DFT results

Our DFT code (PBEsol) run on BN: monolayer hexagonal BN with 2 O added, and 1 B and 2 N removed, structure 288ebc finished: energy from the start = -2.78 eV
vdW-DF3-opt2 run on As2O3 (P6/mmm) finished: volume = 23 Å³/atom [lab value: As2O3 (P21/c): volume 15.74 Å³/atom (diffraction)]
HSE06 run on LaCuSe₂ (P2₁/c, monoclinic) finished: computed least direct gap = 1.74 eV
r2SCAN+rVV10 run on CsPt4P3 (P4/mmm), (100) surface finished: surface energy = 0.8 J/m2
r2SCAN run on Sr₂CaTeO₆ (R3̄, rhombohedral) finished: binding energy of a hydrogen-like donor = 47.95 meV, orbital radius of a hydrogen-like donor = 9.9 Å, static permittivity that screens a point charge = 15.5
r2SCAN+rVV10 run on LiBiWO₆ (P312, trigonal) finished: formation energy = -1.7 eV/atom
r2SCAN+rVV10 run on Li4Lu5Po6Te4 (P-3m1) finished: volume = 29 Å³/atom
r2SCAN run on Hf₃Cu₃Sn₃Sb (R3c, rhombohedral) finished: formation energy = -0.2 eV/atom
VASP (PBEsol) run on GaAs:Be (N_Be = 10^20.46 cm⁻³, T_growth = 900 °C, anion share = 0.53) finished: log10 of the holes per cm³ = 20.46, log10 of the solubility per cm³ = 20.80, supersaturation = -0.234 eV
r2SCAN run on YRhSi3 (I4mm) finished: density = 5.44 g/cm³, energy above competing phases = 14 meV/atom, cohesive energy = 5.51 eV/atom, states at Fermi level = 0.29 per eV per atom
PBE run on BaIr (Pm3̄m, cubic) finished: volume = 27 Å³/atom
r2SCAN+rVV10 run on Ca₄AsCl₅ (C2/m, monoclinic) finished: computed band gap = 2.0 eV
PBE, with faces that PET-OMat relaxed and DFT didn't run on Y₂Fe₂Br (P6̄m2, hexagonal), face: (0 0 1) finished: formation energy of a 5 nm particle, from slabs that a learned potential alone relaxed = -0.506 eV per atom
r2SCAN run on RhF3 (R-3c) finished: magnetic moment = 0.0 μB/atom
VASP (PBEsol, Makov-Payne) run on four-coordinate vacancy in HfO₂ at a relative chemical potential Δμ(O) of −1.9 eV finished: depth of the first electron = 1.83 eV
HSE (32% exact exchange) run on Sn-doped Al₂₀Ga₂₈N₄₈ under +2% strain finished: energy over the unstrained binaries = 15 meV per cation
Our DFT code (PBE) run on Σ = 5 (310) CSL boundary in V with C and Zr segregants finished: segregation energy = -1.10 eV per solute, embrittling potency = -0.142 eV per solute, boundary expansion = 0.996 Å
Our DFT code (PBEsol) run on MoS2: monolayer MoS2 with 3 O and 1 Si added, structure 22e627 finished: energy from the start = -0.10 eV
r2SCAN run on TbNi₄In (F4̄3m, cubic) finished: volume = 14 Å³/atom
HSE (33% exact exchange) defect and phase energies in mass action run on ZnTe, doped with 10^19.5 cm⁻³ Li, grown at 1000 °C with anion share 0.8 and 10^0 bar of hydrogen, annealed at 450 °C finished: log10 of the solubility per cm³ = 20.46, supersaturation = -0.185 eV
HSE06 run on BiICl₂ (C2/m, monoclinic) finished: computed least direct gap = 3.34 eV
PBE run on Nb3S4 (P63/m) finished: formation energy = -1.2 eV/atom
r2SCAN+rVV10 run on Pb₃Mg₄TiO₁₂ (R3, rhombohedral) finished: density = 6.88 g/cm³, energy above competing phases = 41 meV/atom, cohesive energy = 4.96 eV/atom
r2SCAN+rVV10 run on BaThBi₄ (Cmcm, orthorhombic), (151) surface plane finished: surface energy = 0.6 J/m2
r2SCAN+rVV10 run on BaTh4Co4 (Pmmn), (001) surface, no spin finished: surface energy = 0.4 J/m2
r2SCAN run on Y₂Bi₄O₉ (C222, orthorhombic) finished: formation energy = -2.1 eV/atom
r2SCAN+rVV10 run on half-Heusler ZrNiSn (F4̄3m, cubic), (331) surface plane, NM calculation (remark: may be polar) finished: surface energy = 2.3 J/m2
HSE06+D3 run on Li₂PdCl₆ (R3̄, rhombohedral) finished: electronic permittivity = 3.93, lowest optical vibration at Γ = 94 cm⁻¹, highest vibration at Γ, with the longitudinal shift = 389 cm⁻¹
r2SCAN+rVV10 run on SrWS₄ (I4̄2m, tetragonal), (110) surface plane finished: semilocal ionisation energy = 5.95 eV, semilocal electron affinity = 4.93 eV
r2SCAN+rVV10 run on FrPaO₃ (Pm3̄m, cubic), (100) surface plane finished: surface energy = 0.8 J/m2
r2SCAN run on Ba₂SrPt (P3m1, trigonal) finished: formation energy = -0.5 eV/atom
r2SCAN+rVV10 run on SrEuBr₂F₂ (P4mm, tetragonal) finished: elongation of the equilibrium shape = 1, flatness of the equilibrium shape = 2.37, share of the equilibrium shape on its main form of face = 49 %, mean surface energy of the equilibrium shape = 0.45 J/m², formation energy of a 5 nm particle = -3.289 eV per atom, sphericity of the equilibrium shape = 0.83